Simulation summary

FeNi$_3$Y$_4$ (I4/mmm) by PBEsol → calculated band gap 0.00 eV
VP$_4$ (vanadium tetraphosphide) (C2/c), under biaxial strain of +1% in the (100) plane by r2SCAN → calculated band gap 0.00 eV
LaOScSe$_2$ (P4/nmm), fixed LaInOSe$_2$ cell by HSE06 → calculated band gap 1.03 eV
BiHgP (R3m) by OFR2 → calculated band gap 0.00 eV
MgSe$_3$Sr$_2$ (P$\bar{3}$m1), fixed Sr$_2$MgS$_3$ cell by DD-PBE0 → calculated band gap 2.79 eV
Fe$_2$Ge$_2$Y (I4/mmm), under biaxial strain of +0.75% in the (001) plane by MVS → calculated band gap 0.00 eV [lab value: unstrained Fe2Ge2Y (I4/mmm): band gap 0 eV (a metal, no gap)]
Ir$_2$Nb (C2/m), fixed CrIr$_2$ cell by PBEsol → calculated band gap 0.00 eV
Pt$_4$Se$_8$TaTe$_2$ (P3m1) by HSE06+D3(BJ) → calculated band gap 0.00 eV